PBEsol+D3(BJ) run on SnPbRb2I6 (P4/mmm, No. 123) finished: calculated band-gap energy = 0.8 eV
rSCAN run on Mo2Nb (P-3m1, No. 164) (remark: doubtful) finished: average Fermi velocity = 7.651 10⁵ m/s
r2SCAN0 run on h-ScN (P63/mmc) finished: calculated E_g (direct) = 3.332 eV; vs experimental value: ScN (rock-salt, Fm-3m): smallest direct gap 2.1 eV
LDA (VWN) run on PtCuAl2 (P4mm) finished: mean density of states in a window of roughly ±0.2 eV centred on E_F = 0.332 states/eV per atom, average Fermi velocity = 8.024 10⁵ m/s
r2SCAN meta-GGA run on RuPt (P4/mmm) finished: mean density of states in a window of roughly ±0.2 eV centred on E_F = 1.330 states/eV per atom, average Fermi velocity = 4.885 10⁵ m/s
LAK run on In2CaSe4 (I-42m, No. 121) (remark: doubtful: it includes the strain energy of another functional's geometry) finished: ΔH_f = -1.1 eV atom⁻¹
DFT (PBEsol) run on Ni2PF (P3m1, No. 156) finished: mean density of states in a window of roughly ±0.2 eV centred on E_F = 0.603 states/eV per atom, average Fermi velocity = 1.858 10⁵ m/s
DFT (PBEsol) run on TiHfSr2O6 (I4/m, No. 87) (remark: doubtful) finished: electron band mass = 0.76 m0
PET-OMAD-S+D3(BJ) (machine-learned potential) run on Zn5Se2Te3 (I-4m2, No. 119) finished: lowest zone-center optical phonon frequency (negative if imaginary) = 41.10 cm^-1
CHGNet 0.3.0 (machine-learned potential) run on Ru3CoSi4 (Pm, No. 6) finished: cell volume per atom = 13 Å³ per atom
GW (G0W0 from PBE) run on InScYN3 (P3m1, No. 156), uniaxially strained by -2% along [0001] finished: calculated band-gap energy = 2.0 eV
DFT (PBE) run on CsP4F13 (I-4), -2.25% uniaxial strain along [001], other dimensions held finished: mean nearest-neighbour distance = 1.755 Å, shortest P–neighbor distance in the first coordination shell = 1.610 Å, first-shell P bond distance (max.) = 1.647 Å
HSE06@PBE run on AlYO3 perovskite finished: calculated E_g (direct) = 7.702 eV
DFT (PBEsol) run on Sn2Ge2S4TeSe3, sheet, in-plane ε_xx = ε_yy = +0.8% (remark: doubtful) finished: work function φ = 5.7 eV
PET-OMAD-S+D3(BJ) (machine-learned potential) run on Hg4SeTe2S (P1) finished: Hill shear modulus = 10.61 GPa, E_Hill = 27.08 GPa, maximum zone-centre vibrational frequency of the computational cell = 276.0 cm^-1, energy per atom referenced to the Pm-ordered phase with 46% unlike pairs = 1.563 meV per atom
MACE-MPA-0 (machine-learned potential) run on Zn17Th2 (R-3m, No. 166) finished: elastic stiffness c44 = 47.13 GPa, Poisson's ratio (Voigt–Reuss–Hill average) = 0.275, polycrystalline P-wave velocity = 4.333 km/s, polycrystalline transverse sound velocity = 2.415 km/s, Debye characteristic temperature from elastic data = 314.0 K
Stillinger-Weber (force field) run on Zn4Hg4S7Se (P3m1, No. 156), uniaxial strain ∥ [0001]: -4.5%, transverse dimensions constant finished: lowest zone-center optical phonon frequency (negative if imaginary) = 26.51 cm^-1
PBE+D3 run on Ga3AlO6 (R3, No. 146), +1% biaxial strain parallel to (0001) finished: calculated band-gap energy = 2.9 eV; vs experimental value: Al0.5Ga1.5O3 (alloy, monoclinic beta, C2/m): band gap 5.15 eV (film, XPS energy loss onset)
MACE-MPA-0 (machine-learned potential) run on PbZrBa2O6 (Fm-3m, No. 225) finished: polycrystalline P-wave velocity = 5.597 km/s, polycrystalline transverse sound velocity = 3.091 km/s, Debye characteristic temperature from elastic data = 407.7 K
r2SCAN0 run on AlGaSb2 (P3m1, No. 156) finished: calculated E_g (direct) = 1.727 eV
PET-OMat-S (machine-learned potential) run on PtPdSi2 (P2_1/m, No. 11) finished: bulk modulus B_0 = 157 GPa
PET-OMat-S (machine-learned potential) run on NiSe (P4_2/mmc, No. 131), uniaxial strain ∥ [001]: +3%, transverse dimensions constant finished: lowest zone-center optical phonon frequency (negative if imaginary) = 127.5 cm^-1
HSE06@PBE run on Al3YLa2O9 (Cmmm, No. 65), +3.6% biaxial strain parallel to (001) finished: calculated band-gap energy = 4.4 eV
revPBE run on PdNi3GeSi3 (Pm, No. 6) finished: cell volume per atom = 14 Å³ per atom